{"formula": "C2HfY", "sg": "R-3m, rhombohedral", "case": "on the lattice of YNbC2", "xc": "r2SCAN+SOC", "density of states at the Fermi level [states/eV per atom]": 0.452, "average electron speed at the Fermi level [10⁵ m/s]": 6.329}
{"formula": "Ge4PbSn", "sg": "P2_1, monoclinic", "xc": "PBEsol", "density of electronic states g(E) within roughly 0.4 eV on either side of the Fermi level [states/eV per atom]": 0.113}
{"formula": "O8Sn3Ti", "sg": "Pmmm, orthorhombic", "xc": "r2SCAN", "theoretical smallest valence-to-conduction band gap at the same k-point [eV]": 1.447}
{"formula": "NW", "sg": "P6_3mc, hexagonal", "case": "-1.2% biaxial strain in the (10-10) plane", "xc": "PBE", "density of electronic states g(E) within roughly 0.2 eV on either side of the Fermi level [states/eV per atom]": 0.649, "average electron speed at the Fermi level [10⁵ m/s]": 4.034}
{"formula": "valentinite (O3Sb2)", "xc": "SevenNet-0+D3(BJ) (machine-learned potential)", "atomic volume [Å³ per atom]": 16, "observed": "volume = 16.50 Å³/atom (diffraction)"}
{"formula": "Sc2TiBiO6", "sg": "R3", "xc": "PBEsol", "a [Å]": 5.454, "c lattice constant [Å]": 14.33, "density ρ [g/cm^3]": 5.974, "⟨dNN⟩ [Å]": 2.038, "shortest Bi–neighbor distance in the first coordination shell [Å]": 2.289, "longest center-to-vertex distance in the Bi coordination polyhedron [Å]": 2.289}
{"formula": "ordered Ba0.5Sr0.5Hf0.5Zr0.5O3", "sg": "P4_2/mmc, tetragonal", "xc": "SevenNet-0+D3(BJ) (machine-learned potential)", "total-energy difference E − E(ordered P4/nmm) [meV per atom]": 1.746}
{"formula": "AgCu5Pt2", "sg": "Cmmm, orthorhombic", "xc": "SevenNet-l3i5 (machine-learned potential)", "GH [GPa]": 56.19, "VRH Young's modulus [GPa]": 151.2}
{"formula": "AgPt2ScO4", "sg": "Immm", "xc": "PBE", "remark": "doubtful: it relaxed to a cell whose proportions differ from the given one's by over 8%", "ΔHf [eV atom⁻¹]": -1.0}
{"formula": "BiSbSe3", "case": "sheet, +2% biaxial strain in its plane", "xc": "LDA", "EA [eV]": 5.4}
{"formula": "GeCP2H5I3", "sg": "Amm2, orthorhombic", "case": "on the lattice of SnCP2H5I3", "xc": "r2SCAN", "hole effective mass (harmonic mean over directions) [m_0]": 0.846}
{"formula": "GeO6TiZn2", "sg": "R3, rhombohedral", "xc": "rigid-ion Morse (force field)", "remark": "without LO-TO splitting", "maximum zone-center phonon frequency (no LO-TO splitting) [cm^-1]": 854}
{"formula": "AlIn5N3Sb3", "sg": "Pm, monoclinic", "case": "on the lattice of Ga5AlN3Sb3", "xc": "LDA", "theoretical energy gap [eV]": 0.0}
{"formula": "Al6Ru3Ti", "sg": "Amm2, orthorhombic", "xc": "PBE", "density of electronic states g(E) within roughly 0.2 eV on either side of the Fermi level [states/eV per atom]": 0.416}
{"formula": "CaMgMnO4", "sg": "Fmm2, orthorhombic", "xc": "PBEsol", "remark": "doubtful", "hole effective mass (harmonic mean over directions) [m_0]": 1.869}
{"formula": "zinc blende AsGa", "sg": "F-43m, cubic", "case": "+1.6% uniaxial strain along [110]", "xc": "SevenNet-0 (machine-learned potential)", "lowest Γ-point phonon frequency excluding acoustic modes (imaginary reported as negative) [cm^-1]": 214.4}
{"formula": "ordered Mg0.25Cd0.5Zn0.25Se", "sg": "R3m, rhombohedral", "case": "on the lattice of MgCd2ZnS4", "xc": "LAK", "theoretical energy gap [eV]": 2.3}
{"formula": "ordered Sc0.75In0.25N", "sg": "P2_1/m, monoclinic", "case": "+1.5% uniaxial strain along [100]", "xc": "PBE0", "theoretical energy gap [eV]": 2.7}
{"formula": "ordered Hf0.5Zr0.5O2", "sg": "Pmmn, orthorhombic", "xc": "PBE", "atomic volume [Å³ per atom]": 11}
{"formula": "AgW3", "sg": "P2/m, monoclinic", "xc": "PBE", "a [Å]": 2.701, "b lattice parameter [Å]": 4.551, "c lattice constant [Å]": 5.449, "density ρ [g/cm^3]": 16.64, "⟨dNN⟩ [Å]": 2.701, "lattice parameter β (conventional cell) [deg]": 100.7}
{"formula": "Se2V", "case": "2D sheet", "xc": "PBEsol", "lowest Γ-point phonon frequency excluding acoustic modes (imaginary reported as negative) [cm^-1]": 122.2}
{"formula": "AlNi6Ru", "sg": "P4/mmm, tetragonal", "case": "+0.8% uniaxial strain along [110]", "xc": "PBE", "net magnetization [μB per atom]": 0.5}
{"formula": "TaSi2C2Sn", "sg": "P3m1", "xc": "rVV10", "ΔHf [eV atom⁻¹]": 0.2}
{"formula": "SnSiO4", "sg": "Cmmm", "xc": "LDA+U", "atomic volume [Å³ per atom]": 10}